Relaxed structures from a DFT study of Re on Sb's site in Sb2S3 (Pnma)

They can include metastable forms and reference structures, such as a clean host or a free molecule. Learned potentials proposed many of the starting structures, and made any amorphous part.

A periodic cell (ReS36Sb23, charge +2), relaxed in r2SCAN+rVV10 with forces of up to 0.18 eV/Å left:
60
Lattice="0 0 -11.2231 0 -11.4668 0 -11.522 0 0" pbc="T T T"
Sb -3.915 -10.358 -11.21
Sb -11.485 -10.275 -11.197
Sb -9.359 -6.833 -10.555
Sb -2.065 -6.845 -10.564
Sb -5.711 -6.855 -10.339
S -5.802 -1.455 -10.173
S -9.628 -1.396 -10.183
S -1.977 -1.41 -10.184
S -5.721 -9.167 -9.451
S -9.858 -8.911 -9.133
S -1.59 -8.912 -9.127
Sb -7.73 -2.521 -8.886
Sb -3.863 -2.529 -8.883
Sb -0.035 -2.421 -8.91
S -11.461 -5.762 -8.684
S -7.631 -6.275 -8.627
S -3.815 -6.259 -8.631
Re -11.482 -7.675 -7.792
S -3.866 -0.526 -7.357
Sb -7.711 -8.448 -7.264
S -7.712 -0.525 -7.349
S -0.03 -0.451 -7.342
Sb -3.714 -8.405 -7.243
S -5.782 -3.453 -6.623
S -9.619 -3.446 -6.635
S -1.942 -3.448 -6.646
S -9.881 -7.597 -6.153
S -1.569 -7.514 -6.145
S -5.723 -7.241 -5.908
Sb -9.645 -1.197 -5.617
Sb -5.794 -1.195 -5.603
Sb -1.943 -1.202 -5.636
Sb -7.712 -4.584 -4.927
Sb -3.854 -4.577 -4.905
Sb -0.017 -4.634 -4.84
S -7.666 -9.977 -4.552
S -3.837 -9.987 -4.546
S -11.513 -10.191 -4.351
S -0.019 -2.364 -3.875
S -7.689 -2.35 -3.872
S -3.888 -2.349 -3.853
Sb -5.747 -8.63 -3.664
Sb -9.656 -8.956 -3.229
Sb -1.854 -8.969 -3.218
S -5.78 -5.257 -3.156
S -9.613 -5.265 -3.136
S -1.93 -5.26 -3.132
S -9.508 -10.943 -1.69
S -1.953 -10.943 -1.678
S -5.728 -10.837 -1.671
Sb -5.758 -3.307 -1.593
Sb -9.618 -3.233 -1.621
Sb -1.917 -3.222 -1.622
S -11.497 -8.013 -0.972
S -7.7 -7.985 -0.859
S -3.754 -7.991 -0.843
S -0.004 -4.286 -0.353
S -7.732 -4.372 -0.293
S -3.788 -4.374 -0.306
Sb -7.546 -10.357 -0.006

A periodic cell (ReS36Sb23, charge +2, atomic moments summing to 1.6 μB), relaxed in r2SCAN+rVV10 with forces of up to 0.16 eV/Å left:
60
Lattice="0 0 -11.2231 0 -11.4668 0 -11.522 0 0" pbc="T T T"
Sb -11.493 -10.265 -11.196
Sb -9.511 -6.781 -10.583
Sb -2.097 -6.828 -10.468
Sb -5.791 -6.846 -10.368
S -5.775 -1.455 -10.191
S -9.627 -1.413 -10.198
S -1.951 -1.428 -10.195
S -5.777 -9.133 -9.391
S -9.859 -8.89 -9.221
S -1.646 -8.971 -9.102
Sb -7.712 -2.51 -8.907
Sb -3.847 -2.534 -8.905
Sb -0.018 -2.474 -8.924
S -11.459 -5.948 -8.733
S -7.724 -6.236 -8.632
S -3.868 -6.24 -8.624
Re -0.02 -7.855 -7.686
Sb -7.729 -8.426 -7.376
S -7.698 -0.511 -7.376
S -3.851 -0.53 -7.375
S -0.007 -0.474 -7.371
Sb -3.773 -8.379 -7.221
S -9.592 -3.44 -6.65
S -1.914 -3.448 -6.654
S -5.769 -3.45 -6.648
S -9.913 -7.717 -6.114
S -1.698 -7.383 -6.122
S -5.766 -7.294 -5.926
Sb -9.634 -1.187 -5.654
Sb -5.774 -1.2 -5.621
Sb -1.932 -1.197 -5.649
Sb -7.679 -4.575 -4.922
Sb -3.824 -4.578 -4.931
Sb 0.001 -4.612 -4.875
S -7.689 -10.026 -4.5
S -3.859 -10.011 -4.547
S -0.018 -10.199 -4.331
S -0.003 -2.352 -3.892
S -7.663 -2.345 -3.873
S -3.856 -2.337 -3.9
Sb -5.778 -8.693 -3.611
Sb -1.883 -8.957 -3.259
Sb -9.657 -8.968 -3.209
S -5.748 -5.255 -3.168
S -1.911 -5.249 -3.16
S -9.592 -5.262 -3.15
S -9.555 -10.952 -1.667
S -1.981 -10.922 -1.677
S -5.724 -10.84 -1.679
Sb -5.734 -3.293 -1.611
Sb -9.588 -3.23 -1.641
Sb -1.899 -3.234 -1.621
S -0.011 -8.003 -0.969
S -7.721 -8.002 -0.868
S -3.801 -7.972 -0.799
S -11.501 -4.289 -0.36
S -3.763 -4.392 -0.309
S -7.68 -4.339 -0.324
Sb -3.901 -10.354 -0.004
Sb -7.574 -10.337 -0.006

A periodic cell (ReS36Sb23, atomic moments summing to 1.8 μB), relaxed in r2SCAN+rVV10 with forces of up to 0.29 eV/Å left:
60
Lattice="0 0 -11.2231 0 -11.4668 0 -11.522 0 0" pbc="T T T"
Sb -5.764 -6.986 -10.515
Sb -9.682 -6.92 -10.173
Sb -1.846 -6.866 -10.249
S -9.624 -1.516 -10.195
S -5.783 -1.475 -10.18
S -1.936 -1.518 -10.191
S -5.761 -9.297 -9.566
Sb -0.013 -2.653 -8.942
Sb -7.698 -2.583 -8.928
Sb -3.852 -2.585 -8.928
S -9.855 -9.045 -8.794
S -1.683 -8.985 -8.845
S -7.575 -6.301 -8.6
S -3.958 -6.272 -8.645
S -0.01 -6.196 -8.483
S -7.691 -0.567 -7.392
S -3.837 -0.567 -7.396
S -0.002 -0.634 -7.445
Sb -3.788 -8.33 -7.256
Sb -7.737 -8.352 -7.186
Re -0.019 -8.217 -7.145
S -9.594 -3.486 -6.625
S -5.756 -3.473 -6.611
S -1.92 -3.49 -6.632
S -9.644 -7.295 -5.909
S -1.902 -7.237 -5.948
S -5.755 -7.178 -5.761
Sb -9.618 -1.214 -5.675
Sb -1.899 -1.214 -5.686
Sb -5.761 -1.225 -5.628
S -0.064 -9.783 -5.26
Sb -11.5 -4.602 -4.869
Sb -7.66 -4.598 -4.864
Sb -3.836 -4.587 -4.856
S -7.646 -9.999 -4.47
S -3.88 -10.019 -4.519
S -11.518 -2.342 -3.889
S -7.687 -2.316 -3.883
S -3.834 -2.311 -3.875
Sb -1.872 -8.807 -3.663
Sb -9.619 -8.779 -3.557
Sb -5.744 -8.611 -3.573
S -9.585 -5.254 -3.119
S -1.914 -5.254 -3.121
S -5.753 -5.201 -3.091
S -9.712 -10.934 -1.992
S -1.817 -10.918 -1.992
S -5.739 -10.909 -1.772
Sb -9.58 -3.256 -1.56
Sb -1.9 -3.26 -1.567
Sb -5.748 -3.203 -1.55
S -7.822 -8.02 -0.919
S -3.701 -8.005 -0.87
S -11.518 -8.007 -0.75
Sb -0.014 -10.422 -0.319
S -11.492 -4.393 -0.329
S -7.655 -4.348 -0.3
S -3.828 -4.345 -0.308
Sb -7.628 -10.326 -0.189
Sb -3.9 -10.318 -0.132

A periodic cell (ReS36Sb23, atomic moments summing to 3.1 μB), relaxed in r2SCAN+rVV10 with forces of up to 0.15 eV/Å left:
60
Lattice="0 0 -11.2231 0 -11.4668 0 -11.522 0 0" pbc="T T T"
Sb -5.75 -6.955 -10.43
Sb -9.647 -6.928 -10.261
Sb -1.875 -6.88 -10.272
S -9.637 -1.561 -10.186
S -5.791 -1.506 -10.175
S -1.935 -1.529 -10.188
S -5.652 -9.243 -9.44
S -9.886 -9.03 -8.853
S -1.709 -8.998 -8.893
Sb -0.025 -2.703 -8.944
Sb -7.702 -2.618 -8.915
Sb -3.854 -2.59 -8.917
S -7.58 -6.285 -8.578
S -3.921 -6.223 -8.603
S -11.517 -6.156 -8.499
S -0.001 -0.674 -7.473
S -7.694 -0.585 -7.407
S -3.843 -0.554 -7.411
Sb -3.81 -8.317 -7.253
Sb -7.75 -8.365 -7.234
Re -0.061 -8.171 -7.246
S -9.592 -3.498 -6.626
S -5.755 -3.479 -6.613
S -1.933 -3.5 -6.629
S -1.891 -7.155 -5.978
S -9.68 -7.334 -5.922
S -5.792 -7.202 -5.8
Sb -9.614 -1.226 -5.682
Sb -1.883 -1.183 -5.714
Sb -5.761 -1.227 -5.638
S -0.324 -9.919 -5.459
Sb -3.829 -4.567 -4.864
Sb -0.001 -4.581 -4.854
Sb -7.668 -4.614 -4.842
S -7.635 -10.086 -4.508
S -3.892 -10 -4.509
S -11.517 -2.315 -3.882
S -7.692 -2.326 -3.887
S -3.853 -2.307 -3.864
Sb -1.814 -8.811 -3.792
Sb -9.456 -8.688 -3.559
Sb -5.807 -8.639 -3.623
S -9.596 -5.251 -3.11
S -5.759 -5.223 -3.091
S -1.917 -5.225 -3.116
S -1.763 -10.889 -1.98
S -9.568 -10.913 -1.839
S -5.766 -10.866 -1.689
Sb -9.582 -3.246 -1.555
Sb -5.747 -3.23 -1.554
Sb -1.905 -3.222 -1.57
S -3.691 -7.981 -0.847
S -7.803 -8.053 -0.742
S -11.492 -7.978 -0.749
Sb -11.511 -10.409 -0.29
S -11.507 -4.379 -0.341
S -7.664 -4.365 -0.299
S -3.814 -4.345 -0.311
Sb -7.667 -10.407 -0.078
Sb -3.869 -10.295 -0.102

A periodic cell (ReS36Sb23, charge -2, atomic moments summing to 1.7 μB), relaxed in r2SCAN+rVV10:
60
Lattice="0 0 -11.2231 0 -11.4668 0 -11.522 0 0" pbc="T T T"
Sb -5.723 -6.993 -10.339
Sb -9.666 -6.831 -10.337
Sb -1.875 -6.875 -10.241
S -9.64 -1.657 -10.185
S -5.776 -1.583 -10.157
S -1.938 -1.616 -10.179
S -5.715 -9.225 -9.288
Sb -0.035 -2.777 -8.886
Sb -7.701 -2.68 -8.886
Sb -3.843 -2.673 -8.883
S -9.888 -8.972 -8.843
S -1.705 -8.991 -8.833
S -7.628 -6.243 -8.6
S -11.492 -6.182 -8.533
S -3.903 -6.227 -8.534
S -0.005 -0.665 -7.544
S -7.704 -0.6 -7.466
S -3.849 -0.568 -7.463
Sb -7.772 -8.368 -7.344
Re -0.021 -8.185 -7.271
Sb -3.811 -8.36 -7.132
S -9.609 -3.467 -6.646
S -5.766 -3.441 -6.631
S -1.924 -3.433 -6.643
S -9.669 -7.213 -5.99
S -1.84 -7.199 -5.93
S -5.842 -7.125 -5.837
Sb -9.656 -1.159 -5.73
Sb -1.929 -1.043 -5.734
Sb -5.77 -1.185 -5.633
S -0.109 -9.896 -5.496
Sb -3.803 -4.537 -4.896
Sb -0.017 -4.527 -4.862
Sb -7.664 -4.576 -4.842
S -7.721 -10.152 -4.58
S -3.73 -10.037 -4.631
Sb -1.754 -8.875 -3.914
S -11.52 -2.257 -3.895
S -7.688 -2.272 -3.912
S -3.843 -2.244 -3.941
Sb -9.252 -8.388 -3.745
Sb -6.313 -8.306 -3.662
S -9.603 -5.191 -3.131
S -1.935 -5.174 -3.138
S -5.729 -5.147 -3.117
S -1.819 -10.983 -1.784
S -9.617 -10.948 -1.723
S -5.785 -10.895 -1.681
Sb -9.583 -3.185 -1.526
Sb -5.729 -3.161 -1.507
Sb -1.913 -3.175 -1.537
S -3.697 -8.037 -0.741
S -0.007 -7.998 -0.682
S -7.809 -8.103 -0.642
S -11.513 -4.383 -0.387
S -7.644 -4.369 -0.358
S -3.812 -4.367 -0.334
Sb -7.689 -10.487 -0.058
Sb -11.504 -10.42 -0.141
Sb -3.844 -10.394 -0.14

A periodic cell (ReS36Sb23, charge -3, atomic moments summing to 1 μB), relaxed in r2SCAN+rVV10 with forces of up to 0.11 eV/Å left:
60
Lattice="0 0 -11.2231 0 -11.4668 0 -11.522 0 0" pbc="T T T"
Sb -5.712 -7.011 -10.362
Sb -9.667 -6.808 -10.336
Sb -1.855 -6.802 -10.288
S -9.642 -1.679 -10.181
S -5.774 -1.599 -10.156
S -1.935 -1.644 -10.183
S -5.703 -9.246 -9.323
Sb -0.037 -2.807 -8.852
Sb -7.707 -2.694 -8.879
Sb -3.833 -2.689 -8.867
S -9.906 -8.973 -8.803
S -1.663 -8.95 -8.807
S -7.627 -6.245 -8.611
S -3.901 -6.227 -8.566
S -11.512 -6.219 -8.548
S -0.013 -0.664 -7.561
S -7.705 -0.606 -7.478
S -3.847 -0.573 -7.479
Sb -7.788 -8.357 -7.327
Sb -3.748 -8.366 -7.177
Re -0.007 -8.172 -7.247
S -9.622 -3.461 -6.666
S -1.929 -3.434 -6.653
S -5.763 -3.442 -6.642
S -9.671 -7.22 -5.975
S -1.837 -7.201 -5.922
S -5.841 -7.107 -5.843
Sb -9.664 -1.155 -5.734
Sb -1.916 -1.002 -5.737
Sb -5.773 -1.187 -5.631
S -0.1 -9.928 -5.444
Sb -3.8 -4.535 -4.895
Sb -0.018 -4.522 -4.862
Sb -7.656 -4.589 -4.842
S -3.71 -10.087 -4.674
S -7.693 -10.162 -4.564
S -7.7 -2.261 -3.952
S -3.844 -2.236 -3.955
Sb -1.764 -8.901 -3.908
S -11.518 -2.247 -3.909
Sb -9.233 -8.403 -3.733
Sb -6.319 -8.264 -3.677
S -9.599 -5.181 -3.133
S -1.934 -5.163 -3.138
S -5.741 -5.111 -3.119
S -1.828 -10.979 -1.775
S -9.632 -10.96 -1.712
S -5.793 -10.898 -1.658
Sb -9.575 -3.187 -1.48
Sb -1.921 -3.171 -1.504
Sb -5.743 -3.107 -1.477
S -3.69 -8.042 -0.735
S -0.008 -7.994 -0.713
S -7.83 -8.101 -0.646
S -11.514 -4.411 -0.39
S -7.637 -4.386 -0.354
S -3.84 -4.371 -0.358
Sb -7.708 -10.484 -0.05
Sb -3.87 -10.393 -0.102
Sb 0 -10.4 -0.128

A periodic cell (ReS36Sb23, charge -1, atomic moments summing to 1 μB), relaxed in r2SCAN+rVV10 with forces of up to 0.29 eV/Å left:
60
Lattice="0 0 -11.2231 0 -11.4668 0 -11.522 0 0" pbc="T T T"
Sb -5.758 -7.01 -10.523
Sb -9.667 -6.868 -10.21
Sb -1.835 -6.863 -10.215
S -1.935 -1.557 -10.184
S -9.625 -1.546 -10.198
S -5.784 -1.495 -10.179
S -5.787 -9.31 -9.554
Sb -0.007 -2.709 -8.934
Sb -7.702 -2.606 -8.933
Sb -3.856 -2.615 -8.926
S -9.883 -8.997 -8.773
S -1.681 -8.965 -8.83
S -7.578 -6.292 -8.601
S -3.982 -6.288 -8.632
S -11.494 -6.176 -8.512
S -11.52 -0.661 -7.479
S -7.688 -0.58 -7.409
S -3.841 -0.585 -7.413
Sb -7.794 -8.353 -7.218
Sb -3.832 -8.353 -7.244
Re -0.022 -8.165 -7.101
S -1.918 -3.501 -6.654
S -9.593 -3.486 -6.633
S -5.758 -3.481 -6.615
S -1.928 -7.243 -5.955
S -9.653 -7.283 -5.892
S -5.735 -7.175 -5.741
Sb -9.626 -1.201 -5.699
Sb -1.893 -1.214 -5.714
Sb -5.757 -1.232 -5.627
S -0.081 -9.805 -5.409
Sb -11.5 -4.609 -4.874
Sb -7.664 -4.607 -4.863
Sb -3.838 -4.602 -4.865
S -7.651 -10.009 -4.463
S -3.896 -10.035 -4.545
S -11.52 -2.338 -3.908
S -7.689 -2.316 -3.893
S -3.826 -2.308 -3.897
Sb -1.87 -8.787 -3.756
Sb -5.743 -8.63 -3.584
Sb -9.629 -8.8 -3.535
S -9.587 -5.245 -3.12
S -5.749 -5.187 -3.095
S -1.911 -5.244 -3.124
S -9.732 -10.941 -1.992
S -1.844 -10.919 -1.954
S -5.688 -10.926 -1.754
Sb -9.573 -3.238 -1.562
Sb -5.743 -3.181 -1.558
Sb -1.903 -3.247 -1.564
S -7.802 -8.041 -0.924
S -11.518 -7.995 -0.751
S -3.695 -8.004 -0.828
Sb -0.006 -10.405 -0.312
S -11.487 -4.388 -0.349
S -7.644 -4.347 -0.328
S -3.833 -4.349 -0.324
Sb -7.564 -10.321 -0.158
Sb -3.828 -10.334 -0.142

A periodic cell (ReS36Sb23, charge -1, atomic moments summing to 2.5 μB), relaxed in r2SCAN+rVV10 with forces of up to 0.15 eV/Å left:
60
Lattice="0 0 -11.2231 0 -11.4668 0 -11.522 0 0" pbc="T T T"
Sb -5.706 -6.965 -10.333
Sb -9.648 -6.917 -10.275
Sb -1.882 -6.902 -10.256
S -9.649 -1.64 -10.188
S -5.797 -1.575 -10.164
S -1.955 -1.597 -10.193
S -5.664 -9.202 -9.271
S -9.863 -9.016 -8.86
Sb -0.046 -2.762 -8.924
Sb -7.712 -2.688 -8.91
Sb -3.859 -2.662 -8.905
S -1.694 -9.004 -8.835
S -7.605 -6.254 -8.57
S -3.886 -6.216 -8.521
S -11.503 -6.146 -8.504
S -0.016 -0.693 -7.527
S -7.714 -0.623 -7.45
S -3.853 -0.58 -7.442
Sb -7.69 -8.379 -7.304
Sb -3.788 -8.363 -7.16
Re -0.012 -8.173 -7.245
S -9.618 -3.507 -6.648
S -5.769 -3.465 -6.626
S -1.94 -3.469 -6.631
S -9.631 -7.239 -5.973
S -1.81 -7.148 -5.945
S -5.85 -7.158 -5.828
Sb -9.643 -1.217 -5.727
Sb -1.931 -1.115 -5.734
Sb -5.786 -1.209 -5.641
S -0.127 -9.909 -5.548
Sb -7.679 -4.601 -4.857
Sb -3.822 -4.554 -4.894
Sb -0.024 -4.557 -4.855
S -7.707 -10.189 -4.604
S -3.724 -9.986 -4.597
Sb -1.745 -8.852 -3.919
S -7.702 -2.306 -3.914
S -3.859 -2.283 -3.912
S -0.007 -2.297 -3.873
Sb -9.243 -8.449 -3.727
Sb -6.306 -8.37 -3.64
S -9.607 -5.221 -3.126
S -5.752 -5.197 -3.119
S -1.944 -5.214 -3.132
S -1.786 -10.949 -1.826
S -9.582 -10.938 -1.738
S -5.761 -10.888 -1.674
Sb -1.918 -3.211 -1.568
Sb -9.594 -3.213 -1.548
Sb -5.757 -3.22 -1.531
S -3.685 -8.018 -0.772
S -11.52 -7.998 -0.687
S -7.779 -8.084 -0.627
S -11.52 -4.387 -0.376
S -7.67 -4.39 -0.33
S -3.832 -4.367 -0.33
Sb -11.483 -10.423 -0.162
Sb -3.806 -10.377 -0.158
Sb -7.669 -10.472 -0.057

A periodic cell (ReS36Sb23, charge +1, atomic moments summing to 2.5 μB), relaxed in r2SCAN+rVV10 with forces of up to 0.15 eV/Å left:
60
Lattice="0 0 -11.2231 0 -11.4668 0 -11.522 0 0" pbc="T T T"
Sb -3.898 -10.302 -11.211
Sb -11.502 -10.25 -11.204
Sb -9.522 -6.783 -10.459
Sb -1.95 -6.778 -10.463
Sb -5.738 -6.861 -10.393
S -9.629 -1.428 -10.194
S -5.789 -1.449 -10.185
S -1.95 -1.438 -10.191
S -5.743 -9.134 -9.406
S -9.811 -8.942 -9.166
S -1.667 -8.939 -9.162
Sb -7.716 -2.527 -8.913
Sb -3.852 -2.536 -8.912
Sb -0.02 -2.502 -8.923
S -11.498 -6.05 -8.73
S -7.66 -6.211 -8.623
S -3.825 -6.208 -8.633
Re -11.495 -8.006 -7.614
S -7.7 -0.524 -7.381
S -3.856 -0.529 -7.385
S -0.014 -0.494 -7.38
Sb -7.72 -8.34 -7.252
Sb -3.746 -8.326 -7.247
S -9.609 -3.452 -6.651
S -1.925 -3.452 -6.659
S -5.77 -3.458 -6.642
S -1.671 -7.429 -6.069
S -9.8 -7.485 -6.047
S -5.727 -7.258 -5.874
Sb -1.934 -1.202 -5.653
Sb -9.632 -1.2 -5.644
Sb -5.781 -1.199 -5.642
Sb -7.69 -4.588 -4.914
Sb -3.846 -4.582 -4.906
Sb -0.005 -4.619 -4.891
S -7.656 -10.033 -4.503
S -3.854 -10.046 -4.51
S -11.516 -10.194 -4.391
S -0.009 -2.35 -3.907
S -7.688 -2.336 -3.898
S -3.855 -2.329 -3.896
Sb -5.751 -8.736 -3.531
Sb -9.637 -8.953 -3.274
Sb -1.87 -8.962 -3.289
S -9.602 -5.252 -3.147
S -5.762 -5.217 -3.148
S -1.919 -5.249 -3.146
S -9.554 -10.927 -1.684
S -5.735 -10.857 -1.676
S -1.941 -10.914 -1.673
Sb -9.59 -3.224 -1.633
Sb -5.75 -3.227 -1.599
Sb -1.909 -3.224 -1.627
S -11.501 -7.986 -0.955
S -7.721 -7.986 -0.854
S -3.767 -7.979 -0.825
S -11.508 -4.297 -0.356
S -7.681 -4.324 -0.329
S -3.812 -4.33 -0.331
Sb -7.583 -10.307 -0.011

A periodic cell (ReS36Sb23, charge +3, atomic moments summing to 0.9 μB), relaxed in r2SCAN+rVV10 with forces of up to 0.18 eV/Å left:
60
Lattice="0 0 -11.2231 0 -11.4668 0 -11.522 0 0" pbc="T T T"
Sb -5.739 -6.91 -10.41
Sb -9.595 -6.808 -10.387
Sb -1.89 -6.818 -10.408
S -5.791 -1.534 -10.183
S -1.882 -1.475 -10.154
S -9.723 -1.446 -10.081
S -5.768 -9.193 -9.442
Sb -0.035 -2.977 -9.435
S -9.788 -8.99 -9.193
S -1.714 -8.991 -9.195
Sb -3.821 -2.645 -8.958
Sb -7.763 -2.634 -8.923
S -11.506 -6.174 -8.713
S -7.662 -6.238 -8.625
S -3.852 -6.239 -8.644
Re -11.514 -8.356 -7.497
S -7.706 -0.572 -7.421
S -3.836 -0.586 -7.441
Sb -7.737 -8.32 -7.21
Sb -3.787 -8.318 -7.203
S -11.492 -10.345 -6.67
S -9.655 -3.499 -6.687
S -5.765 -3.469 -6.663
S -1.866 -3.52 -6.696
S -9.834 -7.447 -6.059
S -1.673 -7.436 -6.072
S -5.741 -7.264 -5.847
Sb -5.765 -1.125 -5.841
Sb -2.046 -1.371 -5.565
Sb -9.483 -1.361 -5.528
Sb -7.641 -4.655 -4.961
Sb -0.005 -4.692 -4.96
Sb -3.876 -4.652 -4.949
S -7.678 -10.07 -4.476
S -3.848 -10.066 -4.512
S -0.005 -10.319 -4.331
S -7.737 -2.315 -3.972
S -3.779 -2.307 -3.977
S -0.003 -2.441 -3.872
Sb -5.765 -8.842 -3.408
Sb -1.927 -8.929 -3.312
Sb -9.578 -8.941 -3.22
S -9.565 -5.288 -3.168
S -1.957 -5.278 -3.165
S -5.762 -5.074 -3.19
Sb -9.541 -3.241 -1.765
Sb -1.972 -3.218 -1.759
S -9.612 -10.979 -1.71
S -5.74 -10.929 -1.692
S -1.917 -10.936 -1.725
Sb -5.764 -3.121 -1.423
S -7.731 -8.055 -0.943
S -11.509 -7.979 -0.941
S -3.778 -8.03 -0.896
S -11.514 -4.334 -0.44
S -7.663 -4.318 -0.352
S -3.85 -4.307 -0.354
Sb -7.61 -10.323 -0.025
Sb -3.891 -10.311 -0.012
Sb -0.007 -10.264 -0.028

A periodic cell (ReS36Sb23, charge +3, atomic moments summing to 2.6 μB), relaxed in r2SCAN+rVV10 with forces of up to 0.18 eV/Å left:
60
Lattice="0 0 -11.2231 0 -11.4668 0 -11.522 0 0" pbc="T T T"
Sb -5.735 -6.912 -10.401
Sb -1.902 -6.851 -10.413
Sb -9.58 -6.842 -10.379
S -5.794 -1.531 -10.183
S -1.896 -1.457 -10.159
S -9.715 -1.431 -10.093
S -5.773 -9.227 -9.493
Sb -0.038 -2.941 -9.444
S -1.701 -9.003 -9.156
S -9.79 -9.004 -9.14
Sb -3.824 -2.638 -8.954
Sb -7.761 -2.629 -8.927
S -11.503 -6.13 -8.701
S -7.63 -6.259 -8.62
S -3.875 -6.263 -8.643
Re -11.509 -8.207 -7.516
S -7.708 -0.574 -7.412
S -3.842 -0.583 -7.432
Sb -7.74 -8.333 -7.183
Sb -3.776 -8.336 -7.192
S -9.65 -3.502 -6.673
S -5.771 -3.477 -6.664
S -1.872 -3.513 -6.685
S -11.514 -10.403 -6.532
S -9.793 -7.442 -5.994
S -1.72 -7.421 -6.023
S -5.731 -7.261 -5.833
Sb -5.77 -1.142 -5.832
Sb -2.062 -1.36 -5.557
Sb -9.478 -1.356 -5.52
Sb -7.642 -4.666 -4.954
Sb -0.001 -4.687 -4.954
Sb -3.873 -4.663 -4.943
S -0.006 -10.318 -4.479
S -7.661 -10.059 -4.479
S -3.864 -10.068 -4.504
S -7.724 -2.333 -3.959
S -3.793 -2.327 -3.959
S -0.006 -2.451 -3.854
Sb -1.961 -8.907 -3.353
Sb -5.762 -8.799 -3.431
Sb -9.538 -8.906 -3.256
S -9.568 -5.29 -3.16
S -1.959 -5.284 -3.16
S -5.761 -5.105 -3.178
S -9.648 -10.972 -1.778
S -1.88 -10.933 -1.774
Sb -9.539 -3.235 -1.767
Sb -1.976 -3.221 -1.763
S -5.737 -10.916 -1.709
Sb -5.762 -3.159 -1.427
S -7.754 -8.053 -0.973
S -11.507 -7.97 -0.927
S -3.757 -8.033 -0.917
S -11.511 -4.325 -0.429
S -7.673 -4.328 -0.341
S -3.84 -4.321 -0.338
Sb -7.607 -10.322 -0.059
Sb -0.003 -10.277 -0.075
Sb -3.886 -10.314 -0.037

A periodic cell (ReS36Sb23, charge +5, atomic moments summing to 0.9 μB), relaxed in r2SCAN+rVV10 with forces of up to 0.27 eV/Å left:
60
Lattice="0 0 -11.2231 0 -11.4668 0 -11.522 0 0" pbc="T T T"
Sb -9.579 -6.894 -10.406
Sb -5.779 -6.872 -10.374
Sb -1.911 -6.873 -10.445
S -5.792 -1.528 -10.197
S -1.89 -1.458 -10.171
S -9.716 -1.432 -10.112
Sb -0.035 -2.939 -9.452
S -5.73 -9.175 -9.339
S -9.819 -9.027 -9.111
S -1.714 -8.993 -9.072
Sb -7.745 -2.608 -8.928
Sb -3.826 -2.613 -8.943
S -11.483 -6.163 -8.689
S -3.863 -6.202 -8.656
S -7.673 -6.256 -8.621
Sb -3.919 -8.327 -7.373
Re -0.094 -8.15 -7.448
S -7.715 -0.56 -7.409
S -3.836 -0.554 -7.426
Sb -7.803 -8.371 -7.263
S -9.655 -3.539 -6.667
S -5.77 -3.462 -6.675
S -1.858 -3.516 -6.695
S -11.431 -10.312 -6.523
S -1.733 -7.463 -6.097
S -9.841 -7.424 -6.026
S -5.764 -7.343 -5.911
Sb -5.771 -1.132 -5.836
Sb -2.061 -1.379 -5.559
Sb -9.474 -1.395 -5.52
Sb -7.655 -4.654 -4.97
Sb -11.517 -4.687 -4.947
Sb -3.871 -4.647 -4.945
S -11.469 -10.297 -4.467
S -7.673 -10.058 -4.457
S -3.83 -10.03 -4.511
S -7.722 -2.337 -3.956
S -3.79 -2.321 -3.961
S -0.012 -2.468 -3.841
Sb -5.75 -8.784 -3.479
Sb -9.512 -8.867 -3.262
Sb -1.968 -8.912 -3.263
S -9.568 -5.308 -3.173
S -1.971 -5.314 -3.164
S -5.757 -5.133 -3.201
S -1.868 -10.961 -1.774
S -9.634 -10.963 -1.749
S -5.735 -10.911 -1.715
Sb -9.536 -3.274 -1.75
Sb -1.976 -3.271 -1.745
Sb -5.756 -3.223 -1.43
S -7.731 -8.064 -0.902
S -11.518 -8.006 -0.898
S -3.745 -8.041 -0.883
S -11.508 -4.361 -0.418
S -7.67 -4.364 -0.32
S -3.837 -4.363 -0.31
Sb -7.635 -10.386 -0.085
Sb -3.884 -10.356 -0.051
Sb -11.508 -10.328 -0.051

A periodic cell (ReS36Sb23, charge -4), relaxed in r2SCAN+rVV10 with forces of up to 0.38 eV/Å left:
60
Lattice="0 0 -11.2231 0 -11.4668 0 -11.522 0 0" pbc="T T T"
Sb -5.829 -7.027 -10.435
Sb -9.627 -6.842 -10.265
Sb -1.862 -6.801 -10.303
S -1.923 -1.695 -10.154
S -9.641 -1.628 -10.191
S -5.799 -1.579 -10.146
S -5.919 -9.333 -9.495
Sb -7.736 -2.652 -8.853
Sb -11.513 -2.834 -8.828
Sb -3.866 -2.691 -8.842
S -9.815 -8.946 -8.719
S -1.615 -8.941 -8.697
S -3.964 -6.282 -8.652
S -7.551 -6.266 -8.581
S -11.484 -6.222 -8.527
S -0.023 -0.682 -7.539
S -3.85 -0.599 -7.458
S -7.723 -0.54 -7.462
Sb -3.793 -8.384 -7.312
Re -11.491 -8.152 -7.168
Sb -7.736 -8.388 -7.117
S -1.92 -3.463 -6.683
S -9.613 -3.436 -6.645
S -5.783 -3.417 -6.631
S -1.855 -7.251 -5.997
S -9.62 -7.215 -5.893
S -5.64 -7.033 -5.769
Sb -1.916 -1.162 -5.713
Sb -9.681 -0.941 -5.724
Sb -5.801 -1.174 -5.584
S -11.367 -9.958 -5.437
Sb -11.469 -4.527 -4.886
Sb -7.723 -4.514 -4.881
Sb -3.855 -4.588 -4.817
S -3.83 -10.103 -4.62
S -7.773 -10.034 -4.596
S -0.034 -2.259 -3.922
S -7.684 -2.223 -3.914
S -3.841 -2.234 -3.941
Sb -9.772 -8.916 -3.797
Sb -5.238 -8.263 -3.651
Sb -2.329 -8.306 -3.7
S -1.925 -5.168 -3.13
S -9.588 -5.145 -3.138
S -5.759 -5.08 -3.099
S -9.838 -11.001 -1.997
S -1.897 -11.01 -1.735
S -5.559 -10.896 -1.666
Sb -9.566 -3.143 -1.476
Sb -5.743 -3.067 -1.49
Sb -1.923 -3.191 -1.422
S -7.854 -8.068 -0.863
S -11.513 -7.971 -0.722
S -3.612 -8.092 -0.609
S -11.481 -4.424 -0.375
S -7.643 -4.344 -0.355
Sb -11.483 -10.398 -0.254
S -3.851 -4.381 -0.326
Sb -7.47 -10.361 -0.128
Sb -3.697 -10.478 -0.036
